compound & symmetry & functional & volume [A^3/atom] & experiment \\
\hline
In4N2PSb & P1 & r2SCAN & 22.2 & - \\
tetragonal LiAgMoO4 & I-4, no. 82 & PET-MAD-S 1.6 (machine-learned potential) & 15.9 & - \\
tetragonal Mg3Ge2 & P4_32_12, no. 96 & PET-MAD-S 1.6 (machine-learned potential) & 19.5 & - \\
tetragonal TaNb4 & I4/m, no. 87 & HSE06 & 17.9 & - \\
monoclinic MnAg8Cu2 & C2/m, no. 12 & MACE-MPA-0 (machine-learned potential) & 16.8 & - \\
monoclinic Pt4AgPdGe2 & Cm, no. 8 & PET-OMAD-S (machine-learned potential) & 15.2 & - \\
cubic K4ICl3 & Pm-3m, no. 221 & PET-OMAD-S (machine-learned potential) & 34.2 & - \\
cubic Ti2NbIn & Fm-3m, no. 225 & PET-OMAD-S (machine-learned potential) & 17.4 & - \\
orthorhombic In3Ga3P2As4 & C222, no. 21 & PBEsol & 24.4 & - \\
tetragonal HfTi3Cr2Ir2 & I4mm, no. 107 & PBEsol & 14.5 & - \\
orthorhombic VNi3 & Pmmn, no. 59 & SOGGA & 10.7 & VNi3 (I4/mmm): volume 11.31 Å³/atom (diffraction) \\
tetragonal RuNbO4 & P-42_1m, no. 113 & PBEsol & 10.9 & - \\
orthorhombic PdAu2Al6 & Immm, no. 71 & r2SCAN+SOC & 17.7 & - \\
monoclinic BaCaCd & P2_1/m, no. 11 & PET-OMAD-S (machine-learned potential) & 39.6 & - \\
PtCu3Al4 & Im-3m & PET-OMat-S (machine-learned potential) & 13.7 & - \\
orthorhombic AuRhGeS4 & Imma, no. 74 & MACE-MPA-0 (machine-learned potential) & 19.3 & - \\
monoclinic CdHg4Se2Te3 & Cm, no. 8 & PBEsol & 32.3 & - \\
tetragonal Ta2Mo3 & P4/mmm, no. 123 & PET-OMAD-S (machine-learned potential) & 16.1 & - \\
tetragonal Ba2SrLu2O5Te & I4/mmm, no. 139 & MACE-MPA-0 (machine-learned potential) & 20.2 & - \\
ZrTi2TaGe2 & P4mm & PET-MAD-S 1.6 (machine-learned potential) & 17.1 & - \\
tetragonal Li2BeGeSe4 & I-4, no. 82 & MACE-MPA-0+D3(BJ) (machine-learned potential) & 20.9 & - \\
KSmS2 & R-3m & PBEsol & 26.3 & volume 26.78 Å³/atom (293 K, diffraction) \\
triclinic La4SiP2Se & P-1, no. 2 & PET-MAD-S 1.6 (machine-learned potential) & 28.5 & - \\
tetragonal MgF2 & - & r2SCAN & 10.8 & volume 10.88 Å³/atom (diffraction) \\